compound	space group	case	theory	remark	result	measured
ordered Sn₀.₂₅Ge₀.₇₅I₂	R3̄m	sheet, 1L	PBE0@PBE	-	ionisation energy 6.51 eV	-
ordered Si₀.₅Ge₀.₅	P6̄m2	P_{Ge}, doped with 6.25% phosphorus	mBJ	-	calculated largest E_g near the Fermi energy 0.842 eV; calculated HOMO-LUMO gap 0.000 eV	Si0.5Ge0.5 (alloy, amorphous): optical gap 1.43 eV (film, hydrogenated a-Si,Ge:H, about 50 at.% Ge, magnetron sputtered, Tauc plot)
CGeSi₂	P6₃mc	(101̄0) facet, film thickness 14.7 Å	PBE+D3(BJ)	-	workfunction 5.10 eV	-
2H-tungsten telluride	-	W_{Te}⁰, +2.4% biaxial strain in the (0001) plane, 24-atom supercell	rev-vdW-DF2	-	calculated HOMO-LUMO gap 0.000 eV	-
BiSb5Te9	Cm	sheet, 2 layers	vdW-DF-cx	-	ionisation energy 4.93 eV	-
alpha-Pb3V2O8	C2	Bi substituting for Pb (8-fold site), 1 in 6	r2SCAN	-	M_tot per cell 1 μB; largest local spin magnetic moment μ_spin 0.291 μB	-
ordered Hf₀.₅Ti₀.₅Ge	Amm2	(010) facet, film thickness 5.7 Å	PBEsol	-	γ_surf 1.80 J m-2	-
PdPtS₂Se₂	Pc	sheet, 1L	HSE06@PBE	doubtful	electron affinity χ 4.17 eV	-
ordered Ba₀.₅Sr₀.₅F₂	R3̄m	-	PBE	-	ΔH_f -3.89 eV atom⁻¹	-
CdMg₃Te₆Zn₂	P31m	-	PBE0@PBE	-	calculated minimum direct band gap 2.818 eV	-
ordered MnSi₀.₅Ge₀.₅	P2₁	(100) facet, film thickness 13.8 Å	PBE	-	γ_surf 1.48 J m-2	-
SnSi4C5	R3m	neutral Sn-on-Si antisite (site 3 of 4), 40-atom cell	PBEsol	-	mean outward relaxation of the nearest neighbours around the defect 0.176 angstrom; displacement d_max of the most displaced host atom 0.207 angstrom	-
ordered Zn₀.₂₅Cd₀.₂₅Hg₀.₅S	P4̄2m	-	MACE-MPA-0 (machine-learned potential)	-	ΔH_f -0.42 eV atom⁻¹	-
TaW2Mo	Cmm2	(010) surface, 11.3 Å film	PBEsol	-	average nearest-neighbor distance ⟨d_NN⟩ 2.706 angstrom; height difference between the highest and lowest nuclei in the film 9.143 angstrom; minimum nearest-neighbour distance 2.671 angstrom	-
Cd₇S₅Se₂	R3m	Se_{S}⁰ (site 1 of 5), pure-element reservoirs, 42-atom supercell	PET-OMat-S (machine-learned potential)	-	formation energy 0.06 eV	-
Fe₂NiPt	Pmmm	-	EAM (force field)	-	mean atomic volume 11.8 Å³ per atom	-
BrPTi₂	P6̄m2	(112̄0) facet, film thickness 6.7 Å	PBE	-	γ_surf 0.89 J m-2	-
K2PtCl6-type rubidium hexachlorotitanate(IV)	-	(111) facet, film thickness 11.4 Å	LDA	-	ionisation energy 6.85 eV	-
ordered Zr₀.₅Ti₀.₅SiGe	P2	Hf_{Zr} (next to 6 Ge and 4 Si), on 1 of 4 sublattice sites	PW91	-	electronic density of states near the Fermi level (within about 0.4 eV) 0.345 states/eV per atom	-
Cd₆S₅Se	P3m1	Vac_{S}⁰ (site 2 of 5), periodic cell with 36 atoms	r2SCAN	-	calculated largest E_g near the Fermi energy 1.398 eV; calculated HOMO-LUMO gap 1.398 eV	-
ordered Al₀.₂₅In₀.₇₅Se	-	sheet	r2SCAN	-	length of lattice vector a 5.775 angstrom; cell parameter along the b axis 7.950 angstrom; z_max − z_min of the atomic positions 3.375 angstrom	-
ordered MoSe₀.₅Te₁.₅	P2₁/m	sheet, 1L	r2SCAN+rVV10	doubtful	electron affinity χ 4.03 eV	-
awaruite (FeNi₃)	-	(111) facet, film thickness 10.2 Å	PBE	-	γ_surf 2.00 J m-2	-
fluorite cadmium(II) fluoride	Fm3̄m	(111) facet, film thickness 12.7 Å	HSE06@PBE	-	calculated band gap 5.07 eV	bulk CdF2 (Fm-3m): optical gap 8.0 eV (reflection spectroscopy)